DFT results

TaVNb4N6 [P-62m, hexagonal] by DFT-PBEsol => mean atomic volume 10.3 Å^3/atom
Li2AuAlAs2 [R3m] by DFT-PBEsol => mean atomic volume 18.2 Å^3/atom
W2Mo [P-3m1, trigonal] by DFT (LDA) => mean atomic volume 15.4 Å^3/atom
V4Fe4Bi3As [P-43m, cubic] by SevenNet-l3i5 (machine-learned potential) => mean atomic volume 16.6 Å^3/atom
LaSbO4 [Pbcn] by r2SCAN+D3(BJ) => mean atomic volume 15.0 Å^3/atom
Al2GaPAs2 [Imm2] by PET-OMat-S (machine-learned potential) => mean atomic volume 22.7 Å^3/atom
karrooite (magnesium dititanate) by PET-OMAD-S (machine-learned potential) => mean atomic volume 11.3 Å^3/atom [expt.: volume 11.37 Å³/atom (diffraction)]
NiMoP2 [P63/mmc, hexagonal] by PET-OMat-S (machine-learned potential) => mean atomic volume 13.5 Å^3/atom
ordered Sn0.125Ge0.25Si0.625 [Cm, monoclinic] by DFT (LDA) => mean atomic volume 21.5 Å^3/atom
ZrTiO4 [I41/a] by DFT-PBEsol => mean atomic volume 10.6 Å^3/atom
Ca2SnO4 (calcium orthostannate) [Pbam, orthorhombic] by DFT-PBE => mean atomic volume 13.4 Å^3/atom [expt.: volume 13.02 Å³/atom (diffraction)]
Ti2NCl [P-3m1, trigonal] by DFT-PBEsol => mean atomic volume 12.5 Å^3/atom
Ba4ScSbTa2O12 [P4/mmm, tetragonal] by MACE-MPA-0 (machine-learned potential) => mean atomic volume 15.0 Å^3/atom
TaNb2C3 [Immm] by PET-MAD-S 1.6 (machine-learned potential) => mean atomic volume 11.3 Å^3/atom
ordered Ta0.25Nb0.75N [C2, monoclinic] by DFT-PBEsol => mean atomic volume 10.7 Å^3/atom
zinc-blende SiGe [F-43m] by DFT-PBE => mean atomic volume 22.1 Å^3/atom
ordered Zn0.5Cd0.5O [P4/mmm, tetragonal] by DFT-r2SCAN => mean atomic volume 11.6 Å^3/atom
GeBi2Te4 [R3m] by rev-vdW-DF2 => mean atomic volume 32.6 Å^3/atom [expt.: GeBi2Te4 (R-3m): volume 29.61 Å³/atom (diffraction)]
rhombohedral bismuth selenide [R-3m, rhombohedral] by PBE+D3(BJ) => mean atomic volume 28.2 Å^3/atom [expt.: volume 28.38 Å³/atom (diffraction)]
MoFeGa [I4mm, tetragonal] by DFT-PBEsol (remark: doubtful) => mean atomic volume 12.9 Å^3/atom
WO2 (tungsten dioxide) [P21/c, monoclinic] by DFT-r2SCAN => mean atomic volume 9.9 Å^3/atom [expt.: volume 11.09 Å³/atom (diffraction)]
CoTa3S6 [P6322, hexagonal] by PET-OMat-S (machine-learned potential) => mean atomic volume 16.9 Å^3/atom
Au3CuSn4 [P-3m1, trigonal] by MACE-MPA-0 (machine-learned potential) => mean atomic volume 22.7 Å^3/atom
brucite (H2MgO2) by PBE+D3(BJ) => mean atomic volume 8.0 Å^3/atom [expt.: volume 8.15 Å³/atom (diffraction)]